Simulation summary

[r2SCAN+rVV10] Pa2GaSb3 (P-4m2, No. 115): crystal density = 9.64 g cm⁻³, signed distance to the hull of all other phases (positive above) = 7 meV atom⁻¹, cohesive energy = 4.77 eV atom⁻¹, electronic density of states at the Fermi level N(E_F) = 0.53 per eV per atom
[vdW-DF3-opt2] ilmenite magnesium titanium trioxide: volume per atom = 10.3 Å3/atom; vs measured: volume 10.25 Å³/atom (diffraction)
[r2SCAN with spin-orbit coupling] BaPtGe (P213, No. 198): r2SCAN mean spin splitting at E_F = 90 meV
[PBEsol, quasi-harmonic to first order] TaTc (Pm-3m, No. 221): α_L (directional mean, 300 K, PBEsol) = 4.9 10⁻⁶/K, linear thermal expansivity α averaged from 300 K to 1000 K using the PBEsol functional = 5.2 10⁻⁶/K, Grüneisen γ (PBEsol, 300 K) = 1.64
[r2SCAN+rVV10] chromic iodide (CrI3) (P63/mcm, No. 193): formation enthalpy = -0.61 eV atom⁻¹; vs measured: CrI3 (phase not stated): formation enthalpy -200 kJ/mol (298 K)
[r2SCAN+rVV10] Na4SrP2 (R-3m, No. 166): volume per atom = 23.5 Å3/atom
[r2SCAN+D3] cubic perovskite CsCaBr3 (Pm-3m): crystal density = 3.76 g cm⁻³, signed distance to the hull of all other phases (positive above) = -13 meV atom⁻¹; vs measured: CsCaBr3 (Pm-3m): density 3.72 g/cm³ (Eu2+-doped)
[r2SCAN+rVV10] ammonium chloride phase III: dn_avg/dP = 14.68 10⁻³ per GPa, maximum stress-optic constant C = 7.5 per TPa, maximum acousto-optical figure of merit n⁶p²/(ρv³) for longitudinal sound waves = 3.80 10⁻¹⁵ s³/kg, Brillouin figure (n⁷p²/ρv)_max = 187.4 10⁻⁹ m² s/kg
[optB86b-vdW] NaPbSeBr (P4/nmm, No. 129): crystal density = 5.67 g cm⁻³, signed distance to the hull of all other phases (positive above) = 33 meV atom⁻¹
[r2SCAN+rVV10] ordered Ba0.5Sr0.5TiO3 (P63/mmc, No. 194): magnetic moment per atom = 0.00 μB per atom
[HSE] Mg7H12F2 (Cm, No. 8): calculated minimum direct energy gap = 5.90 eV, crystal density = 1.13 g cm⁻³, signed distance to the hull of all other phases (positive above) = 49 meV atom⁻¹
[r²SCAN] SrIr2Si2 (I4/mmm, No. 139): ρ_ph(300 K) along the best-conducting direction (r2SCAN) = 11.18 μΩ-cm, ρ_max/ρ_min over crystal directions in r2SCAN = 1.68, electrical resistivity due to phonon scattering at 77 K, calculated with Ziman's formula and the r2SCAN functional = 2.21 μΩ-cm, temperature coefficient of the phonon-limited resistivity at room temperature in r2SCAN = 0.381 % per K, Drude relaxation time at room temperature (r2SCAN) = 18.0 fs, intraband plasma energy at the r2SCAN level = 4.22 eV
[r2SCAN+rVV10] ZrMoO2(PO4)2 (P4/n, No. 85): shear modulus = 55.9 GPa, modulus of elasticity in tension = 130 GPa
[a learned potential, at 300 K with vibrations, on a structure that the potential relaxed and DFT didn't] TiP2S6 (Fdd2): vibrationally corrected equilibrium volume at room temperature (machine learning interatomic potential) = 24.44 Å3/atom; vs measured: volume 24.13 Å³/atom (diffraction)
[r²SCAN] Nb3Re (Immm, No. 71): crystal density = 11.34 g cm⁻³, cohesive energy = 6.94 eV atom⁻¹, electronic density of states at the Fermi level N(E_F) = 0.571 per eV per atom
[GGA-PBEsol] hafnium indium carbide MAX phase: electrical resistivity due to phonon scattering at room temperature along the least resistive direction = 9.00 μΩ-cm, ratio of the largest to the smallest principal resistivity = 4.93, phonon contribution to the electrical resistivity at 77 K (Ziman formula) = 1.90 μΩ-cm, phonon-limited TCR at room temperature = 0.38 % per K, Drude relaxation time at room temperature = 24.2 fs, unscreened plasma energy ħω_p calculated with the PBEsol functional = 4.06 eV
[strained cells' stresses (r2SCAN)] K2In2SnO6 (C2/m, No. 12): input longitudinal modulus for the AMSET calculation = 140 GPa
[HSE] wurtzite indium monophosphide (P63mc, No. 186): volume per atom = 25.7 Å3/atom; vs measured: InP (F-43m): volume 25.03 Å³/atom (diffraction)
[linear response in r2SCAN] Li3Pd2 (R-3m): λ_ep (r2SCAN) = 0.14
[r2SCAN+D4] TaNS (Pmmn, No. 59): volume per atom = 17.5 Å3/atom
[r2SCAN+rVV10] Y2Ni2I (Cmcm, No. 63): formation enthalpy = -0.72 eV atom⁻¹
[at 0 K, the Pockels tensor] NaGeTaO5 (C2/c, No. 15): largest clamped electro-optic coefficient = 0.00 pm/V, highest ratio of constant-strain n³r to relative permittivity along the field = 0.00 pm/V, clamped (n³r)_max = 0.0 pm/V
[GW (G0W0 from r2SCAN)] AlBr2O4(ClO2) (P1): calculated band gap E_g = 5.63 eV
[G0W0 with spin-orbit coupling] barium tellurite (BaTeO3) (P21/m, No. 11): calculated band gap E_g = 4.78 eV; vs measured: band gap 3.7 eV (powder, diffuse reflectance)